Ti4CN3 in Cmmm, +3.6% axial strain in the [001] direction / DFT-r2SCAN / calculated band gap 0.0 eV
Cd2CaS3 in Cmmm / PBE+D3 / volume 24 Å³/atom
HfZr3O8 in P-4m2 / DFT-PBEsol / lattice constant a 3.578 Å / lattice constant c 10.33 Å / density 7.285 g/cm³ / mean distance to the nearest neighbour 2.072 Å / shortest distance from Hf to its first shell of neighbours 2.064 Å / longest distance from Hf to its first shell of neighbours 2.064 Å
BN in Fmm2 / rev-vdW-DF2 / calculated smallest direct gap 4.482 eV; vs experiment: BN (hexagonal layered, P63/mmc): smallest direct gap 6.36 eV (film, 300 K, photocurrent excitation spectroscopy)
ordered Ge1.5Si1.5N4 in Cc, +1.5% biaxial strain in (001), no Poisson relaxation / MACE-MPA-0 (machine-learned potential) / energy relative to the unstrained cell 6.894 meV/atom / mean in-plane stress, positive in tension 6.100 GPa
AlPS2Te2 in C2 / PBE+D3(BJ) / lattice constant a 8.375 Å / lattice constant b 9.490 Å / lattice constant c 5.993 Å / density 3.668 g/cm³ / mean distance to the nearest neighbour 2.249 Å / β of the conventional cell 134.2 °
rutile-type MnF2 / PET-OMat-S (machine-learned potential) / shear modulus (Hill average) 28.88 GPa / Young's modulus (Hill average) 77.49 GPa / Poisson's ratio (Hill average) 0.341 / longitudinal speed of sound in a polycrystal 5.673 km/s / transverse speed of sound in a polycrystal 2.784 km/s / elastic Debye temperature 388.0 K; vs experiment: shear modulus 30.8 GPa (rutile, 298 K, Hill average from single-crystal elastic constants, ultrasonic pulse), Poisson's ratio 0.343 (rutile, 298 K, Hill average from single-crystal elastic constants, resonance), longitudinal speed of sound 5.742 km/s (rutile, 293 K, Hill average of single-crystal constants, pulse ultrasonic), transverse speed of sound 2.764 km/s (rutile, 293 K, Hill average of single-crystal constants, pulse ultrasonic), Debye temperature 367 K (rutile, from elastic constants)
TiSi2O6 in C2 / DFT-PBE / mean distance from the Ti site to its 4 nearest neighbours 1.817 Å
MgHgPtGd in F-43m / PBEsol+U / net moment 1.8 μB/atom
ordered Hf0.5Zr1.5Au3In3 in I-42m, -2.4% biaxial strain in (001), no Poisson relaxation / DFT-PBE / density of states within about 0.4 eV of the Fermi level 0.621 states/eV per atom / mean in-plane stress, positive in tension -6.574 GPa
AuPd in R-3m, biaxial ε∥ = +2.25%, (0001) plane / DFT-PBEsol / volume 16 Å³/atom
WHf5N6 in P4/mmm / MACE-MPA-0 (machine-learned potential) / lowest optical phonon at the zone centre (negative if imaginary) 32.60 cm⁻¹